[r2SCAN] DyIn3O6 (I212121): heat of formation = -2.3 eV/atom
[HSE06] monoclinic SrMn₁₁SeS₁₁ (Cm): heat of formation = -1.2 eV/atom
[r2SCAN+rVV10] cubic radium telluride (Fm3̄m): heat of formation = -2.0 eV/atom
[r2SCAN+rVV10] triclinic GaVO₃(OH)₂ (P1̄): heat of formation = -1.9 eV/atom
[r2SCAN] tetragonal Pd₅AgSe (palladium silver selenide) (P4/mmm): heat of formation = -0.1 eV/atom
[LDA] hexagonal Sc₂HfCO₂ (P6₃/mmc): heat of formation = -2.4 eV/atom
[r2SCAN+rVV10] NaIn3Se3 (Pnnm): heat of formation = -0.8 eV/atom
[r2SCAN] orthorhombic Hf-Pd compound HfPd (Pnma): heat of formation = -0.7 eV/atom [experimental value: HfPd (Cmcm): formation enthalpy = -134.8 kJ/mol (high-temperature mixing calorimetry at 1400 K)]
[r2SCAN] tetragonal Ba-Ti-Tc-Pd compound BaTi₂₈Tc₂₆Pd₄ (P4/mmm): heat of formation = -0.5 eV/atom
[r2SCAN+rVV10] monoclinic Li₂Mg₃BeIn₂Te₈ (C2): heat of formation = -0.8 eV/atom
[r2SCAN+U] monoclinic Na₅La₅V₆O₂₆ (sodium lanthanum vanadium oxide) (Pm): heat of formation = -2.8 eV/atom
[r2SCAN] cubic Sr₄GeP₄ (P4̄3n): heat of formation = -1.2 eV/atom
[r2SCAN] Fe6BAs2 (P-62m): heat of formation = -0.1 eV/atom
[r2SCAN] tetragonal BaCa₃La₆Sc₄Mg₆Ge₁₀H₆ (P4mm): heat of formation = -0.7 eV/atom
[HSE06] monoclinic Be₅TeS₄ (P2₁): heat of formation = -1.0 eV/atom
[r2SCAN] FeO (C2/m): heat of formation = -1.2 eV/atom [experimental value: FeO (wustite, Fm-3m): formation enthalpy = -63.7 kcal/mol (298 K)]